Calculated properties

When a (001)-oriented surface of Co3FeGe (Cmcm) (4.0 Å thin film) is calculated with PBEsol+DMFT, the calculated band-gap energy is 0.00 eV.

When a (001)-oriented surface of Ag3Au4La2 (Fmmm) (7.2 Å thin film) is calculated with r2SCAN+SOC, the calculated band-gap energy is 0.00 eV.

We ran HSE06 on the (001) surface of Hf2NiC (Cmcm) (6.7 Å film) and found that its calculated band-gap energy is 0.00 eV.

When the (100) surface of Fe6Ga2Al (C2/m) (3.9 Å film) is calculated with HSE06, the calculated band-gap energy is 0.00 eV.

When a (110)-oriented surface of In2N5Sc2Y (I4/mmm) (4.6 Å thin film) is calculated with vdW-DF3-opt2 (remark: doubtful: the gap is so narrow that the bands may be crossed or inverted), the calculated band-gap energy is 0.02 eV.

When a (010)-oriented surface of CdO6Sr2Te (C2/m) (5.7 Å thin film) is calculated with HSE06, the calculated band-gap energy is 2.68 eV. As measured, bulk CdO6Sr2Te (P21/c) has a band gap of 3.8 eV (powder, diffuse reflectance).

We ran mBEEF on Nb3Si2Ti (Fmm2) and found that its calculated band-gap energy is 0.00 eV.

We ran PBEsol on a (11-20)-oriented surface of Cl6HgMnRb2 (R-3) (10.9 Å thin film) (remark: not the ground state) and found that its calculated band-gap energy is 1.16 eV.

We ran HSE06 on a (11-20)-oriented surface of Ca2LuO6Sb (R-3) (5.7 Å thin film) and found that its calculated band-gap energy is 3.77 eV.

We ran r2SCAN+rVV10 on a free-standing 2D crystal of GeTe (P212121) (2-layer-thick film) and found that its calculated band-gap energy is 0.98 eV. As measured, bulk GeTe (R3m) has an optical gap of 0.8 eV (crystalline, approximate absorption edge, probably Burstein-shifted above the true gap).

When a (010)-oriented surface of MgO2Zn (Pmc21) (16.8 Å thin film) is calculated with HSE06@PBE, the calculated band-gap energy is 3.45 eV. In the lab, Mg0.5Zn0.5O (alloy) shows a band gap of 4.5 eV (film).

When a (010)-oriented surface of GeIrY (Pnma) (6.4 Å thin film) is calculated with HISS, the calculated band-gap energy is 0.00 eV.